Computed values

With DFT (PBEsol), we obtain for the (001) surface plane of Pb2SeO4F2 (C2/c) (8.3-Å-thick slab) a theoretical band gap of 3.5 eV.

Calculations on TaNb6Co6 (R-3m) with MS-PBEl yield a theoretical band gap of 0.0 eV.

Calculations on a (110)-cut slab of Zr8Sn (t_film ≈ 14 Å, surface ∥ parent {100}_cubic, outermost Zr → Hf) with HSE06 hybrid DFT yield a theoretical band gap of 0.0 eV.

Calculations on the (11-20) surface of KCuSe (P63/mmc) (6.2 Å film) with HSE12s yield a theoretical band gap of 2.7 eV.

Calculations on SrHfO3 (Cmcm) with r2SCAN meta-GGA yield a theoretical band gap of 3.9 eV. In experiments on SrHfO3 (cubic perovskite, Pm-3m), the band gap is 6.1 eV.

With HSE06 hybrid DFT, we obtain for Mg3Zr4 (P6_3/m) a theoretical band gap of 0.0 eV.

With HSE06 hybrid DFT, we obtain for CdHg5Te6 (P31m) a theoretical band gap of 0.2 eV.

Calculations on the (001) surface plane of Na2TiO3 (C2/c) (7.5-Å-thick slab) with HSE12s yield a theoretical band gap of 5.0 eV.

With HSE06 hybrid DFT, we obtain for the (100) surface plane of YbNi2P2 (I4/mmm) (7.7-Å-thick slab) a theoretical band gap of 0.0 eV.

Calculations on the (010) surface plane of CaPtSi (Pnma) (4.3-Å-thick slab) with rev-vdW-DF2 yield a theoretical band gap of 0.0 eV.

With HSE06 hybrid DFT, we obtain for the (010) surface plane of BeGeN2 (Pna2_1) (5.9-Å-thick slab) a theoretical band gap of 3.9 eV. Measurements on bulk BeGeN2 (Pmc21) find a band gap of 4.9 eV (powder, diffuse reflectance).

With vdW-DF-cx, we obtain for the (100) surface plane of Ca2MgNi2 (Immm) (10.3-Å-thick slab) a theoretical band gap of 0.0 eV.

With TASK, we obtain for the (010) surface plane of BeCuGaSe3 (Cm) (5.7-Å-thick slab) a theoretical band gap of 1.4 eV.

With HSE03, we obtain for the (010) surface plane of Rb2Pd3S4 (Fddd) (10.7-Å-thick slab) a theoretical band gap of 0.0 eV.

Calculations on Ta2NbRu (Fm-3m) with HISS+SOC yield a theoretical band gap of 0.0 eV.

With PBEsol+DMFT, we obtain for the (100) surface of Ru2CuO6 (P42/mnm) (4.5 Å film) a theoretical band gap of 0.0 eV.